{"formula": "trigonal CdAs2O6", "sg": "P-31m, No. 162", "xc": "HSE", "theoretical energy band gap [eV]": 4.20}
{"formula": "trigonal LiBF3(BF4)", "sg": "P3, No. 143", "xc": "HSE", "theoretical energy band gap [eV]": 9.84}
{"formula": "Hg2P2Se6", "sg": "P-1", "xc": "HSE", "theoretical energy band gap [eV]": 1.77}
{"formula": "SbSBr", "sg": "Pnma", "xc": "HSE06+D3", "theoretical energy band gap [eV]": 2.33, "experiment": "band gap = 2.2 eV"}
{"formula": "hexagonal YScB4", "sg": "P6/mmm, No. 191", "xc": "r²SCAN", "theoretical energy band gap [eV]": 0.00}
{"formula": "trigonal Mg3Ga2As4", "sg": "P-3m1, No. 164", "xc": "r2SCAN+rVV10", "theoretical energy band gap [eV]": 0.00}
{"formula": "2H-WSe2", "sg": "P6_3/mmc, No. 194", "xc": "HSE", "theoretical energy band gap [eV]": 1.46, "experiment": "band gap = 1.2 eV (n-type)"}
{"formula": "AgNbCl6", "sg": "R3", "xc": "HSE", "theoretical energy band gap [eV]": 2.60}
{"formula": "rhombohedral CaTiF6", "sg": "R-3, No. 148", "xc": "r2SCAN+rVV10", "theoretical energy band gap [eV]": 5.55}
{"formula": "cubic Cs2RbLuF6", "sg": "Fm-3m, No. 225", "xc": "HSE", "theoretical energy band gap [eV]": 8.12}
{"formula": "hexagonal OsB2", "sg": "P6_3/mmc, No. 194", "xc": "GGA-PBEsol", "theoretical energy band gap [eV]": 0.00, "experiment": "OsB2 (Pmmn): band gap = 0 eV (a metal, no gap)"}
{"formula": "K4LiAu", "sg": "P4/nmm", "case": "no spin", "xc": "r²SCAN", "theoretical energy band gap [eV]": 0.00}
{"formula": "Sr2SnS4", "sg": "Ama2", "xc": "G0W0 with spin-orbit coupling", "theoretical energy band gap [eV]": 4.17}
{"formula": "Mg3Hg", "sg": "P63/mmc", "xc": "r²SCAN", "theoretical energy band gap [eV]": 0.00, "experiment": "band gap = 0 eV (hP8 (Na3As), a metal, no gap)"}
{"formula": "monoclinic Cs2SrTa2O7", "sg": "C2/c, No. 15", "xc": "HSE", "theoretical energy band gap [eV]": 5.67}
{"formula": "hexagonal BaAuSb", "sg": "P6_3/mmc, No. 194", "xc": "HSE", "theoretical energy band gap [eV]": 0.00}
{"formula": "orthorhombic Sr3Ga2TiO8", "sg": "Pca2_1, No. 29", "xc": "HSE", "theoretical energy band gap [eV]": 4.19}
{"formula": "tetragonal Ag2ZnI4", "sg": "I-4, No. 82", "xc": "HSE06 with spin-orbit coupling", "theoretical energy band gap [eV]": 2.85}
{"formula": "orthorhombic HgBr2", "sg": "Cmc2_1, No. 36", "xc": "HSE06+D3", "theoretical energy band gap [eV]": 3.41, "experiment": "band gap = 3.5 eV (end member of Hg(Br,I)2 series)"}
{"formula": "rock-salt AgBr", "sg": "Fm-3m", "xc": "HSE06 with spin-orbit coupling", "theoretical energy band gap [eV]": 1.91, "experiment": "band gap = 2.5 eV (powder, UV-vis diffuse reflectance)"}
{"formula": "hexagonal Li2YCu2Si2", "sg": "P6_3mc, No. 186", "xc": "r²SCAN", "theoretical energy band gap [eV]": 0.00}
{"formula": "cubic Rb3TlF4", "sg": "Pm-3m, No. 221", "xc": "DD-r2SCANH with spin-orbit coupling", "theoretical energy band gap [eV]": 6.72}
{"formula": "monoclinic AlPN2", "sg": "Cc, No. 9", "xc": "HSE", "theoretical energy band gap [eV]": 3.15}
{"formula": "rhombohedral Pb3CdI8", "sg": "R-3m, No. 166", "xc": "HSE", "theoretical energy band gap [eV]": 2.77}